Calculated properties

## tetragonal AlTaO₄ (aluminum tantalate) (P4̄m2)
r2SCAN results
remark: doubtful
mean electron effective mass: 0.86 m_e

## gamma-molybdenum monocarbide (P6̄m2), P = 12 GPa
PBE results
resistivity times mean free path, ρλ (in the basal plane): 15.19 10⁻¹⁶ Ω m²
resistivity times mean free path, ρλ (along c): 18.40 10⁻¹⁶ Ω m²

## trigonal Tl₄V₂O₇ (thallium pyrovanadate) (P3̄m1)
PET-MAD-S 1.6 (machine-learned potential) results
volume: 18 Å³/atom
experiment: volume 18.17 Å³/atom (293 K, diffraction)

## orthorhombic Ga1 Ni2 O5 Tl1 (Cmcm)
r2SCAN results
largest spin moment on one atom: 1.690 μB

## hcp palladium
r2SCAN results
volume: 15 Å³/atom
experiment: Pd (Fm-3m): volume 14.71 Å³/atom (diffraction)

## rhombohedral Ag1 As1 I1 In1 (R3m), biaxially strained by -3% in the (112̄0) plane
LDA results
strain normal to the (11-20) plane: 3.025 %

## Al6PAs2Sb3 (P3m1)
HSE03 results
theoretical smallest direct gap: 0.992 eV

## La4CuCrO8 (P4/mmm)
r2SCAN results
net magnetic moment: 0.0 μB/atom

## monoclinic Ir1 O4 Ru1 (P2₁/c), biaxially strained by -3% in the (001) plane
PBEsol results
density of states within about 0.4 eV of the Fermi level: 0.539 states/eV per atom
energy relative to the unstrained cell: 28.96 meV/atom
mean in-plane stress, positive in tension: -16.18 GPa

## orthorhombic tridymite (silica) (C222₁)
PBEsol results
lattice constant a: 5.001 Å
lattice constant b: 8.875 Å
lattice constant c: 8.318 Å
density: 2.162 g/cm³
mean distance to the nearest neighbour: 1.615 Å
shortest distance from Si to its first shell of neighbours: 1.610 Å
experiment: a = 5.034, b = 8.755, c = 8.212 Å (diffraction, on the paper's own axes), density 2.26 g/cm³ (α-tridymite)

## Bi1 Br6 Sb1, ultrathin sheet
HSE06 results
electron affinity: 4.0 eV

## tetragonal LuNbO₄ (lutetium niobate) (P4̄m2)
GW (G0W0 from PBE) results
remark: doubtful: the step to a band edge, which was taken from another method's bands, may not hold here
theoretical smallest direct gap: 1.670 eV

## tetragonal Pd1 Pt2 Ti1 (P4mm), constrained to the TiCo₂Pd lattice
PBEsol results
mean Fermi velocity: 3.885 10⁵ m/s

## SrSc2SnO6 (R32)
PBE results
remark: doubtful
hole mass (harmonic mean over directions): 1.629 m_e

## trigonal Hg1 Mg5 S6 (P3m1)
PBEsol results
volume: 23 Å³/atom

## HgZn2Se3 (Immm)
PBEsol results
volume: 20 Å³/atom

## trigonal Cd1 Mg2 O4 Zn1 (P3m1), P3m1 chemical order, 10% hetero-pairs
PBE results
formation energy: -1.9 eV/atom

## orthorhombic ordered Sc₀.₅In₀.₅N (Pmmn)
PET-OMat-S (machine-learned potential) results
lowest optical phonon at the zone centre (negative if imaginary): 109.0 cm⁻¹

## 15R-silicon carbide (R3m), biaxially strained by -0.5% in the (0001) plane
PBEsol results
mean electron effective mass: 0.35 m_e
experiment: unstrained SiC (15R, R3m): electron mass 1 m_e

## cubic Ir1 Mo2 (Fm3̄m), P = 3 GPa
LDA results
volume: 17 Å³/atom

## ZrSiO4 (I41/amd), +0.75% biaxial strain in the (001) plane
PBEsol results
remark: doubtful
mean electron effective mass: 3.25 m_e

## WZrN2 (Pmma)
optB88-vdW results
remark: doubtful: it includes the strain energy of another functional's geometry
formation energy: -1.2 eV/atom

## monoclinic Ga3 In1 N6 Sc2 (Cm)
PBE results
mean electron effective mass: 0.16 m_e

## tetragonal ordered CdSe₀.₄Te₀.₆ (I4̄m2)
PBE results
hole mass (harmonic mean over directions): 0.126 m_e

## hexagonal Mo1 S8 V1 W2 (P6̄m2), constrained to the NbW₂MoS₈ lattice
LDA results
net magnetic moment: 0.0 μB/atom

## hexagonal Na1 Nb1 S2 (P6₃/mmc), biaxially strained by -2.25% in the (0001) plane
revPBE results
lowest optical phonon at the zone centre (negative if imaginary): 50.62 cm⁻¹

## wurtzite ZnS (P63mc)
PBE results
elastic constant C33: 136.4 GPa
elastic constant C44: 27.63 GPa
Poisson's ratio (Hill average): 0.298
longitudinal speed of sound in a polycrystal: 5.321 km/s
transverse speed of sound in a polycrystal: 2.855 km/s
elastic Debye temperature: 348.6 K
experiment: C33 140 GPa (single crystal, ultrasonic), C44 28.6 GPa, Poisson's ratio 0.31 (single crystal); ZnS (F-43m): transverse speed of sound 2.776 km/s (295 K, Voigt-Reuss-Hill average of measured elastic constants); ZnS (phase not stated): longitudinal speed of sound 5.47 km/s; ZnS (sphalerite, F-43m): Debye temperature 310 K

## orthorhombic Ta₂O₅ (tantalum pentoxide) (Cmmm)
PBEsol results
hole mass (harmonic mean over directions): 2.109 m_e

## trigonal Ag1 Cu5 Sn6 (P3̄m1)
PET-OMAD-S (machine-learned potential) results
formation energy: 0.0 eV/atom

## orthorhombic Si2 Ta1 Ti1 (Pmmm)
PET-MAD-S 1.6 (machine-learned potential) results
formation energy: -0.4 eV/atom

## ordered In₀.₅Ga₀.₅S, ultrathin sheet, constrained to the InGaSe₂ lattice
PBEsol results
remark: without LO-TO splitting
highest zone-center phonon frequency: 301 cm-1

## Sn3Se4S2, sheet, +2% uniaxial strain in its plane, at right angles to a shortest lattice vector
PBE results
theoretical band gap: 0.9 eV